First-principles data

Within r2SCAN meta-GGA, Fe3Co4 [I4/mmm] is found to have a bulk elastic modulus of 203 GPa.
Within r2SCAN meta-GGA, Co2Pt8Be7Ga3 [Pmmm] (no spin) is found to have a bulk elastic modulus of 214 GPa.
Within r2SCAN meta-GGA, Fe6MoTi2 [P-3m1, #164] is found to have a bulk elastic modulus of 158 GPa.
VCrPt4 [Pmmn] was studied in GGA-PBEsol, where its bulk elastic modulus equals 260 GPa.
Within r2SCAN meta-GGA, YCo3B2 [P6/mmm] is found to have a bulk elastic modulus of 206 GPa.
Mo6Co5Si7 [Cmcm] was studied in r2SCAN meta-GGA, where its bulk elastic modulus equals 271 GPa.
MnCoB3 [Cmcm] was studied in r2SCAN meta-GGA, where its bulk elastic modulus equals 247 GPa.
Ni16O15(OH)2 [P-3m1] was studied in r2SCAN+U+rVV10, where its bulk elastic modulus equals 176 GPa.
Within r2SCAN meta-GGA, B3C3Li2Na [Pnma, #62] is found to have a bulk elastic modulus of 151 GPa.
Within r2SCAN+U, FeGa2MnO12Rh4 [P-6m2, #187] is found to have a bulk elastic modulus of 222 GPa.
Within r2SCAN meta-GGA, NbSTi [P4/nmm, #129] is found to have a bulk elastic modulus of 65 GPa.
BCo2Mn [Amm2, #38] was studied in r2SCAN meta-GGA, where its bulk elastic modulus equals 195 GPa.
Within r2SCAN meta-GGA, Ir3MnNb12 [Fm-3, #202] is found to have a bulk elastic modulus of 210 GPa.
N9TaZr8 [I4/mmm, #139] was studied in r2SCAN meta-GGA, where its bulk elastic modulus equals 271 GPa.
Ge10Sr3 [R-3m, #166] was studied in r2SCAN+rVV10, where its bulk elastic modulus equals 58 GPa.
Within GGA-PBEsol, TiNb2Fe4Al [P4/mmm] is found to have a bulk elastic modulus of 218 GPa.
Within r2SCAN meta-GGA, scandium sesquisulfide [Fddd, #70] is found to have a bulk elastic modulus of 62 GPa.
C4NbTa5 [C2/m, #12] was studied in r2SCAN meta-GGA, where its bulk elastic modulus equals 273 GPa.
Fe2Rh [I4/mmm, #139] was studied in r2SCAN meta-GGA, where its bulk elastic modulus equals 201 GPa.
FeGa2Rh3TiZn [Pmm2, #25] was studied in r2SCAN meta-GGA, where its bulk elastic modulus equals 189 GPa.
CuNi2Pd2 [I4/mmm, #139] was studied in r2SCAN meta-GGA, where its bulk elastic modulus equals 189 GPa.
Measurements on NbN (hexagonal epsilon-NbN, P63/mmc) find a bulk modulus of 373.3 GPa (ceramic, 300 K, ultrasonic interferometry). Within r2SCAN meta-GGA, niobium mononitride [P-62m, #189] is found to have a bulk elastic modulus of 300 GPa.
Within r2SCAN meta-GGA, zirconium monotelluride [I4_1md, #109] is found to have a bulk elastic modulus of 102 GPa.
Ti2Nb3Fe10Sn5 [Imm2] was studied in r2SCAN meta-GGA, where its bulk elastic modulus equals 137 GPa.